Calculated properties

Sr₃GeBr₂ (space group Immm) was studied in DFT-HSE06, where its formation energy per atom equals -1.5 eV per atom.
In the lab, TbTe (Fm-3m) shows a formation enthalpy of -340 kJ/mol (powder, 298 K, EMF of concentration cells). Within DFT-r2SCAN, rock-salt TbTe is found to have a formation energy per atom of -1.5 eV per atom.
K₅AuI₄ (potassium gold iodide) (space group I4/mmm) was studied in r2SCAN+rVV10, where its formation energy per atom equals -1.4 eV per atom.
KCu2TaSe4 (space group Ama2) was studied in r2SCAN+rVV10, where its formation energy per atom equals -0.8 eV per atom.